CuInNF (space group R3m) | PBE+D3(BJ) | cell volume per atom: 13.0 Å³/atom
WMoSi4 (space group C2/m), -4.5% biaxial strain in the (001) plane | PET-MAD-S 1.6 (machine-learned potential) | cell volume per atom: 12.4 Å³/atom
TiNbC<sub>2</sub> (space group P-6m2) | PET-OMat-S (machine-learned potential) | cell volume per atom: 11.3 Å³/atom
Ga3AlPAs3 (space group Cm) | PET-OMAD-S (machine-learned potential) | cell volume per atom: 22.1 Å³/atom
V<sub>2</sub>SSe<sub>2</sub> (space group P-3m1), pressurized to 4 GPa | PBE+D3(BJ) | cell volume per atom: 17.4 Å³/atom
W2MoCo (space group Fm-3m), +1.6% uniaxial strain along [111] | PBEsol | cell volume per atom: 14.4 Å³/atom
diamond-cubic Ge (space group Fd-3m) | LDA | cell volume per atom: 22.2 Å³/atom; vs experiment: volume 22.64 Å³/atom (298 K, diffraction)
Zr<sub>2</sub>GeSiO<sub>8</sub> (space group I-4), biaxially strained by -1% in the (001) plane | rigid-ion Morse (force field) | cell volume per atom: 10.1 Å³/atom